DFT results

r²SCAN0+SOC gives AlIn3SbP3 (Pmm2, No. 25) a volume of 26.0 A^3/atom. N12 gives SnZn2Te2Se2 (P2, No. 3) a volume of 28.5 A^3/atom. r²SCAN-L gives Sr2Ir2GaGe (P4mm) a volume of 23.3 A^3/atom. DFT-r2SCAN predicts that Al2AsSb (P-4m2, No. 115) (-0.5% uniaxial strain along [110]) has a volume of 26.0 A^3/atom. DFT (LDA) predicts that AlCuPd2 (P4/mmm, No. 123) has a volume of 13.0 A^3/atom. DFT-r2SCAN predicts that ScLiS2 (I41/amd, No. 141) has a volume of 17.8 A^3/atom. DFT-PBEsol predicts that Sn3Mg4GeAs8 (P1, No. 1) has a volume of 26.8 A^3/atom. DFT-PBEsol predicts that AlGa3PAs3 (R3m, No. 160) (at 6 GPa) has a volume of 20.6 A^3/atom. DFT-r2SCAN predicts that HgCd2Se3 (Cc, No. 9) (+0.75% biaxial strain in the (001) plane) has a volume of 29.3 A^3/atom. DFT-PBEsol predicts that beta-gallium(III) oxide (C2/m, No. 12) (+2% biaxial strain in the (001) plane) has a volume of 10.9 A^3/atom. When unstrained Ga2O3 (C2/m) is measured, the volume is 10.44 Å³/atom (273 K, diffraction). r²SCAN+rVV10 predicts that MoAu6Al (P4/mmm) (remark: not the ground state) has a volume of 17.0 A^3/atom. MACE-MPA-0 (machine-learned potential) predicts that Pd2Rb3KH4 (Amm2, No. 38) (-2.4% uniaxial strain along [010]) has a volume of 23.0 A^3/atom.